{"compound": "C3H20N4O10", "space_group": "Fmm2", "system": "at a pressure of 2 GPa", "experiment": "C3H20N4O10 (Fmm2) at ambient pressure: volume = 8.10 Å³/atom (diffraction)", "method": "r²SCAN+D3(BJ)-ATM", "atomic volume [Å^3/atom]": 7}
{"compound": "NbVRu3Ge2", "space_group": "R3m", "method": "AM05", "computed Eg [eV]": 0.0}